First-principles data

Within hybrid DFT (HSE06), the (110) surface plane of MgY2Ag (space group P4/mmm, tetragonal) (t_film = 5.2 Å) is found to have a theoretical bandgap of 0.0 eV.
Within DFT-PBEsol, the (110) surface plane of TiTaMnIr (space group F-43m, cubic) (t_film = 8.7 Å) is found to have a theoretical bandgap of 0.0 eV.
Within DFT (r2SCAN), CsClF2 (space group C2/m, monoclinic) is found to have a theoretical bandgap of 4.2 eV.
Within BEEF-vdW, TaSn2S6 (space group C2/m, monoclinic) is found to have a theoretical bandgap of 0.0 eV.
Ba5BiSbO2 (space group Cm, monoclinic) was studied in hybrid DFT (HSE06), where its theoretical bandgap equals 1.5 eV.
HfNbRh6 (space group P4/mmm, tetragonal) was studied in r²SCAN+rVV10, where its theoretical bandgap equals 0.0 eV.
Within rVV10, Sn4GeS4Se6 (space group Cm, monoclinic) is found to have a theoretical bandgap of 0.2 eV.
Within DFT (LDA), an isolated sheet of Hf3Te2 (space group I4/mmm, tetragonal) (2L) is found to have a theoretical bandgap of 0.0 eV.
copper aluminum diselenide (space group C2, monoclinic) was studied in HISS+SOC, where its theoretical bandgap equals 2.2 eV. As measured, CuAlSe2 (I-42d) has a band gap of 2.65 eV.
Within hybrid DFT (HSE06), the (110) surface plane of Nb2WMo8 (space group C2/m, monoclinic) (t_film = 9.3 Å) is found to have a theoretical bandgap of 0.0 eV.
Within PBEsol+DMFT, Cr3Fe2Al6 (space group Immm) is found to have a theoretical bandgap of 0.0 eV.
HfNiP (space group P63/mmc) was studied in hybrid DFT (HSE06), where its theoretical bandgap equals 0.0 eV.
Within DFT (LDA), the (111) surface plane of PdIn2 (space group Fm-3m, cubic) (t_film = 11.0 Å) is found to have a theoretical bandgap of 0.0 eV.
Within hybrid DFT (HSE06), CsAgBiCl6 (space group C2) is found to have a theoretical bandgap of 0.0 eV.
Within hybrid DFT (HSE06), the (10-10) surface plane of Sc2ZrN3 (space group P-3m1, trigonal) (t_film = 11.0 Å) is found to have a theoretical bandgap of 0.0 eV.
A (10-11)-oriented film of aluminum diboride (thickness ~10 Å, In replacing the outermost Al atoms) was studied in hybrid DFT (HSE06), where its theoretical bandgap equals 0.0 eV.
W3Se2 (space group I4/mmm) was studied in HISS, where its theoretical bandgap equals 0.0 eV.
rocksalt cadmium sulfide (space group Fm-3m, cubic) was studied in r²SCAN+rVV10, where its theoretical bandgap equals 0.7 eV. As measured, CdS (wurtzite, P63mc) has a band gap of 2.45 eV.
Within hybrid DFT (HSE06), the (100) surface of LaFe2PN (space group Cmcm) (7.5 Å film) is found to have a theoretical bandgap of 0.0 eV.
Within DFT (r2SCAN), a (11-20)-oriented film of PdSnSe2 (ca. 8 Å thick, in the ordered crystal's own setting, outermost Sn sites occupied by Pb) is found to have a theoretical bandgap of 0.0 eV.
The (11-20) surface plane of In3Ga2As2Sb3 (space group R3m, rhombohedral) (t_film = 6.6 Å) was studied in HISS, where its theoretical bandgap equals 0.9 eV.
The (001) surface of CaMgIn (space group Pnma) (4.4 Å film) was studied in hybrid DFT (HSE06), where its theoretical bandgap equals 0.0 eV.
A (001) film of Ba3Ag2Sn2 (about 8 Å thick (on the ordered crystal's own axes), with Si for the outermost Sn) was studied in HSEsol, where its theoretical bandgap equals 0.0 eV.
The (010) surface plane of Ba2SrAl2As4 (space group C2/m, monoclinic) (t_film = 6.2 Å) was studied in DFT (r2SCAN), where its theoretical bandgap equals 0.5 eV.